Computed values

Crystal, Symmetry, System, Functional, Remark, Highest zone-center phonon [cm-1], observed
scandium monotelluride, "P63/mmc, no. 194", under biaxial strain of -0.8% in the (0001) plane, r2SCAN, without LO-TO splitting, 221, -
Mg2TiSn, "P4/mmm, no. 123", -, MACE-MPA-0 (machine-learned potential), without LO-TO splitting, 257, -
In2HfCl2Br4, "C2/m, no. 12", -, PET-OMAD-S (machine-learned potential), without LO-TO splitting, 294, -
WRuIr2, "I4/mmm, no. 139", -, MACE-MPA-0 (machine-learned potential), without LO-TO splitting, 191, -
NaScO2, "R-3m, no. 166", 12 GPa, PBEsol, without LO-TO splitting, 759, -
PtIn2, "Fm-3m, no. 225", under biaxial strain of -1.2% in the (111) plane, HSE06, without LO-TO splitting, 144, -
CoGeN2, "P63/mmc, no. 194", -, WC, without LO-TO splitting, 695, -
AgInTe2, I-42d, -, PET-MAD-S 1.6 (machine-learned potential), without LO-TO splitting, 159, highest zone-centre phonon 168 cm⁻¹ (far-infrared reflectivity)